Computed values

Crystal, Space group, lab value, Method, Remark, Result
YRh2, Fd-3m, a = 7.489 Å (C15 (MgCu2 type)), PBE, -, lattice constant a 7.546 Å
α-arsenic, -, "a = 3.76, c = 10.555 Å (powder, 298 K)", PBE0, it relaxed far from the starting structure, lattice constant a 3.574 Å; lattice constant c 16.694 Å